DFT results

ilmenite ZnSnO3, 4.5 GPa by DFT (LDA) → calculated minimum vertical band gap 1.630 eV; vs experiment: ZnSnO3 (R-3) at ambient pressure: band gap = 3.7 eV (powder, optical absorption)
SiTe2 (#72) by r2SCAN+rVV10 → min. optical phonon freq. at Γ (imag. as negative) 44.53 cm^-1
Cs2SnPbCl3Br3 (#6), 3 GPa by PBE+D3(BJ) → electron effective mass m* 0.20 m_e
Ag2NiSn (Pm), +1.2% biaxial strain in the (001) plane by DFT-PBE → unit-cell parameter a 5.632 Å, cell parameter along the b axis 4.546 Å, cell length c 5.571 Å, mass per unit volume 9.220 g cm⁻³, mean nearest-neighbour distance 2.673 Å, shortest bond length from Sn to its first coordination sphere 2.583 Å
Pb2ScVO6 (#38) by DFT-r2SCAN → K0 83 GPa
GeSb2Se2Te2 (#119) by PET-OMAD-S (machine-learned potential) → V/N 28.5 Å³ per atom
VSnS4 (#156), biaxially strained by +1% in the (0001) plane by DFT (LDA) → magnetization M 0.17 Bohr magnetons per atom
Cd2InAlO5 (#194) by DFT-PBEsol → V/N 13.1 Å³ per atom
SiAsCl (#46), 0.5 GPa by r2SCAN+D3(BJ) → calculated band gap 1.17 eV
CrGa4 (C2/m), -1% biaxial strain in the (001) plane by PET-OMat-S (machine-learned potential) (remark: doubtful: it relaxed to a cell whose proportions differ from the given one's by over 8%) → V/N 15.1 Å³ per atom
ZrTi2GeO8 (#3) by DFT-PBE → unit-cell parameter a 5.412 Å, cell parameter along the b axis 5.420 Å, cell length c 5.687 Å, mass per unit volume 4.385 g cm⁻³, mean nearest-neighbour distance 1.941 Å, lattice angle β of the conventional cell 118.4 deg
Sc2LaAlO6 (R3), at 3 GPa by DFT (LDA) → harmonic mean of the directional hole effective masses 1.959 m_e
TiMoN2 (#187), +1.2% axial strain in the [1-100] direction by PET-OMat-S (machine-learned potential) → strain-induced change in total energy 1.706 meV atom⁻¹, longitudinal stress in uniaxial tension (+) or compression (−) 4.776 GPa
IrBC (#186) by DFT-PBE → mass per unit volume 9.266 g cm⁻³, mean nearest-neighbour distance 1.722 Å, unit-cell parameter a 2.699 Å, average nearest-neighbor distance at the 14-coordinate Ir site 2.825 Å
In3AlP2As2 (#8) by DFT-PBEsol → average nearest-neighbor distance at the 4-coordinate In site 2.576 Å
ordered Ge0.75Sn0.25 (#164), biaxially strained by +0.8% in the (0001) plane by SevenNet-l3i5 (machine-learned potential) (remark: without LO-TO splitting) → maximum zone-center phonon frequency (no LO-TO splitting) 217 cm^-1
Co4NiAl5 (#83), biaxially strained by -1.2% in the (001) plane by TPSS → density of electronic states g(E) within roughly 0.2 eV on either side of the Fermi level 0.454 states/eV per atom, spin polarization around the Fermi energy 49.15 %, largest on-site spin moment 0.375 μB
Al2Ir (P4/mmm) by DFT-PBE (remark: doubtful) → ⟨vF⟩ 8.354 10⁵ m/s
Ni3Sb (#221) by PET-OMat-S (machine-learned potential) → min. optical phonon freq. at Γ (imag. as negative) 140.8 cm^-1
HYO2 (#31) by DFT-PBEsol → min. optical phonon freq. at Γ (imag. as negative) 113.6 cm^-1, average ε∞ 3.710, isotropically averaged refractive index n(λ → ∞) 1.926
TaTe2, two-dimensional crystal by DFT-PBEsol → density of electronic states g(E) within roughly 0.2 eV on either side of the Fermi level 0.675 states/eV per atom, in-plane ⟨Y2D⟩ 63.69 N/m
Al4PAs2Sb (#38) by PET-OMat-S (machine-learned potential) → GH 35.38 GPa, VRH Young's modulus 89.46 GPa
InGaS3 (R3c) by PBEsol+D3(BJ) (remark: doubtful: the gap is so narrow that the bands may be inverted) → electron effective mass m* 0.06 m_e
ordered Ta0.4Nb0.6C (#12) by DFT-r2SCAN → V/N 11.2 Å³ per atom
In4TeSeS2, two-dimensional crystal, ΔL/L0 = +2% along the in-plane direction orthogonal to a shortest lattice vector, other dimensions clamped by SevenNet-0 (machine-learned potential) → strain-induced change in total energy 1.829 meV atom⁻¹, 2D uniaxial stress σ (positive in tension) 0.810 N/m
WMo5 (P4/mmm), -1.6% uniaxial strain along [001] by DFT (LDA) → density of electronic states g(E) within roughly 0.2 eV on either side of the Fermi level 0.571 states/eV per atom, strain-induced change in total energy 5.330 meV atom⁻¹, longitudinal stress in uniaxial tension (+) or compression (−) -7.084 GPa
ordered Ba0.5Sr0.5O (#166), biaxially strained by -4.5% in the (0001) plane by DFT-r2SCAN → V/N 18.0 Å³ per atom
K5RbS6 (#38) by PET-OMAD-S (machine-learned potential) (remark: without LO-TO splitting) → maximum zone-center phonon frequency (no LO-TO splitting) 475 cm^-1
BaAg2ZrTe4 (#35), +3% axial strain in the [100] direction by DFT-PBEsol → strain-induced change in total energy 1.927 meV atom⁻¹, longitudinal stress in uniaxial tension (+) or compression (−) 0.624 GPa
HfSe2 (#205) by rVV10 (remark: doubtful: it includes the strain energy of another functional's geometry) → energy relative to the 1T phase 268.0 meV atom⁻¹
hexagonal GaTe (P63/mmc) by DFT (LDA) → density of electronic states g(E) within roughly 0.2 eV on either side of the Fermi level 0.018 states/eV per atom
KYF4 (#166) by PET-MAD-S 1.6 (machine-learned potential) → K0 57 GPa